Computed values

YAgSTe (Pmm2, #25), -2% (001) biaxial strain | PBE0@PBE | theoretical band gap 1.61 eV
LaSc2YO6 (R32) | PBE | theoretical band gap 3.94 eV
KSbN₂O₈ (R-3, #148) | GLLB-SC | theoretical band gap 4.21 eV
Ni₂InSb (Pmn2₁, #31), -3% axial strain in the [010] direction | PBE | theoretical band gap 0.00 eV
Ti₂MoPtSi₄ (Pm, #6), +3% (001) biaxial strain | SCAN | theoretical band gap 0.00 eV
AlNbO₄ (P2₁/c, #14), under an applied pressure of 3 GPa | PBEsol | theoretical band gap 1.67 eV
Pb₃Sc₂O₅F₂ (I4/mmm, #139) | PBEsol | theoretical band gap 2.36 eV
Ga₃AlN₄ (Cm, #8), -3% axial strain in the [001] direction | PBEsol | theoretical band gap 2.33 eV; vs expt.: Al0.25Ga0.75N (alloy, amorphous): optical gap 4.1 eV (film, from transmission cutoff near 300 nm, UV-visible transmission)
WMo₃Se₂Te₆ (P3m1, #156), +2.4% (0001) biaxial strain | r2SCAN (remark: doubtful: the gap is so narrow that the bands may be crossed or inverted) | theoretical band gap 0.09 eV
InAlN₂ (P3m1, #156), +1% (0001) biaxial strain | GW (G0W0@PBE) | theoretical band gap 1.54 eV; vs expt.: Al0.5In0.5N (alloy, wurtzite, P63mc): optical gap 2.56 eV (film, sputtered on sapphire, degenerate n-type 10^20-10^21 cm-3, Burstein-Moss shifted)
zinc-blende AgCl | HSE06@PBE | theoretical band gap 2.73 eV; vs expt.: AgCl (Fm-3m): band gap 3.33 eV
Ba₂ScNbO₆ (Pmm2, #25) | GW (G0W0@PBE) | theoretical band gap 2.74 eV
1T-PtTe₂ | r²SCAN+D3(BJ) | theoretical band gap 0.00 eV; vs expt.: PtTe2 (layered 1T, P-3m1): band gap 0.5 eV (monolayer, scanning tunneling spectroscopy)
InGaTe₂ (R3m, #160) | HSEsol | theoretical band gap 0.52 eV
Sn₂GeSiO₈ (P2/m, #10), -3% (001) biaxial strain | PBE+D3(BJ) | theoretical band gap 1.95 eV
Li4Fe3NiO8 (R-3m) | r2SCAN | theoretical band gap 0.00 eV
PbSnSeTe (P4/mmm, #123), -1% axial strain in the [110] direction | PBEsol | theoretical band gap 0.00 eV
tetradymite-type Sb2SeTe2 (R-3m), +1.6% biaxial strain in the (0001) plane, other dimensions held | PBE+D3(BJ)+SOC | theoretical band gap 0.18 eV; vs expt.: unstrained Sb2SeTe2 (R-3m): band gap 0.34 eV (296 K, optical transmission)
CsICl₂ (R-3m, #166), +1.5% shear, axes [0001] and [1-100] | GW (G0W0@PBE) | theoretical band gap 4.43 eV
wurtzite AlSb, -1.2% (11-20) biaxial strain | GLLB-SC | theoretical band gap 1.68 eV; vs expt.: unstrained AlSb (zincblende, F-43m): band gap 1.6 eV (0 K)
InGaPAs (R3m, #160) | rSCAN | theoretical band gap 0.42 eV
ZnTe (F-43m, #216) | HSE06 | theoretical band gap 2.00 eV; vs expt.: band gap 2.28 eV (298 K)
Ti₂NiCu (P4/mmm, #123) | LDA | theoretical band gap 0.00 eV
Sb2Se3, sheet | HSE06@PBE | theoretical band gap 1.22 eV